Calculated properties

ordered In$_{0.5}$Al$_{0.5}$As(11$\bar{2}$0) slab (P3m1), 8.3 Å thick film by MS2 => conduction band minimum below the vacuum level 3.74 eV
CaCd$_2$P$_2$(11$\bar{2}$0) slab (P$\bar{3}$m1), 4.3 Å thick film by r²SCAN => calculated smallest valence-to-conduction band gap at the same k-point 1.449 eV [observed: bulk CaCd2P2 (P-3m1): band gap 1.58 eV (powder, photoluminescence)]
TiSiO4 (Cmmm), (010) surface, 12.5 Å film by PBE => conduction band minimum below the vacuum level 6.50 eV
GaAlP2 (Pmn21), neutral Ga vacancy, 32-atom cell, from the pure elements by PBE => energy of formation 4.58 eV